DFT results

Task: estimate the PBE result for GeSb2P2I2 (R3m).
Answer: density of states within about 0.2 eV of the Fermi level 0.579 states/eV per atom

Task: estimate the PBEsol result for IrSn2 (Fm-3m) (at p = 4 GPa).
Answer: density of states within about 0.2 eV of the Fermi level 0.402 states/eV per atom and mean Fermi velocity 7.973 10⁵ m/s

Q: What does SevenNet-0 (machine-learned potential) give for Pb3S2Se (P-3m1) (under uniaxial strain of +0.75% in the [0001] direction) (remark: without LO-TO splitting)?
A: The highest zone-center phonon is 220 cm-1.

Q: What does MACE-MPA-0 (machine-learned potential) give for RuB4 (Pnnm) (at p = 8 GPa)?
A: The volume is 7.9 Å³/atom.

Q: What does SevenNet-0 (machine-learned potential) give for hexagonal InGaO3 (under uniaxial strain of +0.5% in the [0001] direction)?
A: The volume is 12.0 Å³/atom.
Experimentally, unstrained InGaO3 (P63/mmc) has a volume of 11.42 Å³/atom (diffraction).

Q: What does SevenNet-l3i5 (machine-learned potential) give for ordered Mg0.5Zn0.5S0.75Se0.25 (P3m1)?
A: The formation energy is -1.05 eV/atom.

Q: What does r2SCAN0 give for Ba2PbSnO6 (Fm-3m)?
A: The computed smallest direct gap is 2.021 eV.

Task: estimate the PBE result for CdFeTe2 (P-4m2) (+3% (001) biaxial strain, out-of-plane dimension fixed).
Answer: magnetic moment 0.00 μB/atom

Task: estimate the optB88-vdW result for ZrAg (Pm-3m).
Answer: density of states within about 0.2 eV of the Fermi level 1.475 states/eV per atom and mean Fermi velocity 3.034 10⁵ m/s

Task: estimate the r2SCAN+D3(BJ) result for MgSnO2 (P4mm) (at 2 GPa).
Answer: volume 16.0 Å³/atom

Q: What does LDA give for FeCoB2 (Amm2) (under uniaxial strain of +1% in the [100] direction)?
A: The density of states within about 0.2 eV of the Fermi level is 0.685 states/eV per atom, the mean Fermi velocity is 1.967 10⁵ m/s, the spin polarisation near the Fermi level is -33.93 % and the largest spin moment on one atom is 0.813 μB.

Task: estimate the AM05 result for Sr3Zr2TiO9 (Cmmm) (applied [010]–[100] shear of +0.75%) (remark: doubtful: the cell may not be fully relaxed).
Answer: computed smallest direct gap 2.844 eV

Q: What does PBEsol give for NiPdGeSi (Pmn2_1)?
A: The density of states within about 0.2 eV of the Fermi level is 0.298 states/eV per atom.

Q: What does PET-OMat-S (machine-learned potential) give for AlZrN2 (P-3m1) (remark: without LO-TO splitting)?
A: The highest zone-center phonon is 628 cm-1.

Task: estimate the LDA result for YMoSe3 (P3m1) ([11-20] axis strained by +1.5%, remaining dimensions unchanged).
Answer: density of states within about 0.2 eV of the Fermi level 0.905 states/eV per atom and largest spin moment on one atom 0.000 μB

Task: estimate the MACE-MPA-0 (machine-learned potential) result for Lu2RhCoC2 (Pmmm).
Answer: bulk modulus 142 GPa